First-principles data

niobium pentafluoride (NbF5) [C2/m] by rev-vdW-DF2 -> volume 15 Å³ per atom [measured: volume = 14.72 Å³/atom (diffraction)]
ZnIn2Te4 [I-4] by rev-vdW-DF2 -> volume 34 Å³ per atom
KNbO3 [Pm-3m] by LAK -> volume 13 Å³ per atom [measured: KNbO3 (P4mm): volume = 12.98 Å³/atom (diffraction)]
α-zirconium monosilicide by DFT-LDA -> volume 17 Å³ per atom [measured: volume = 17.41 Å³/atom (diffraction)]
AlBr3 [P21/c] by r2SCAN meta-GGA -> volume 36 Å³ per atom [measured: volume = 34.16 Å³/atom (293 K, diffraction)]
rutile germania [P42/mnm] by rVV10 -> volume 10 Å³ per atom [measured: volume = 9.26 Å³/atom (diffraction)]
triuranium silicide (U3Si) [I4/mcm] by DFT (PBE) -> volume 19 Å³ per atom [measured: volume = 19.77 Å³/atom (diffraction)]
lead hexaferrite (PbFe12O19) [P63/mmc] by r2SCAN meta-GGA -> volume 11 Å³ per atom [measured: volume = 10.44 Å³/atom (diffraction)]
D88 Zr5Si3 by vdW-DF-cx -> volume 19 Å³ per atom [measured: volume = 18.71 Å³/atom (diffraction)]
thorianite (thoria) by DFT (PBE) -> volume 15 Å³ per atom [measured: volume = 14.57 Å³/atom (diffraction)]
yellow-phase cesium tin iodide by PBE+D3 -> volume 44 Å³ per atom [measured: volume = 43.59 Å³/atom (300 K, diffraction)]
Cs2ZnGe3Te8 [P212121] by DFT (PBEsol) -> volume 35 Å³ per atom [measured: volume = 35.86 Å³/atom (293 K, diffraction)]
C40 chromium disilicide by DFT (PBEsol) -> volume 12 Å³ per atom [measured: volume = 12.02 Å³/atom (diffraction)]
BeTe [F-43m] by r2SCAN-L -> volume 23 Å³ per atom
dolomite calcium magnesium carbonate [R-3] by r2SCAN+D3 -> volume 11 Å³ per atom [measured: volume = 10.69 Å³/atom (diffraction)]
Rb4Ge(P2S6)2 [C2/c] by DFT (PBE) -> volume 31 Å³ per atom [measured: volume = 27.35 Å³/atom (293 K, diffraction)]